PBE gives In₆AlSb₇ (No. 119) (remark: doubtful: it includes the strain energy of another functional's geometry) an E_f of -0.09 eV/atom.
GFN1-xTB (tight binding) gives Al₆P₅As (No. 25) (remark: without LO-TO splitting) a top zone-centre optical mode of 417 cm⁻¹.
PBEsol gives Ni6GaAl (P4/mmm) (-2% biaxial strain in the (001) plane) a perpendicular strain ε_⊥ along the (001) normal of 2.518 %.
MACE-MPA-0 (machine-learned potential) gives CoNiSi4 (P4/mmm) (-1.2% biaxial strain in the (001) plane) an energy difference ΔE with respect to the unstrained lattice of 2.295 meV/atom and an average of the two in-plane principal stresses (tension taken as positive) of -2.325 GPa.
Experimentally, unstrained Ni3S2 (R32) has a volume of 13.60 Å³/atom (diffraction). WC gives Ni3S2 (R32) (-2.4% uniaxial strain along [11-20]) an average volume per atom of 12.8 Å^3/atom.
MACE-MPA-0 (machine-learned potential) predicts that InB2Sb3 (Fmm2) (remark: doubtful: it includes the strain energy of another functional's geometry) has an E_f of 0.76 eV/atom.
HSE06@PBE gives layered antiperovskite Na₄OI₂ a calculated minimum vertical band gap of 3.879 eV.
rev-vdW-DF2 gives InScO3 (P63/mmc) an average electron effective mass of 0.30 m0.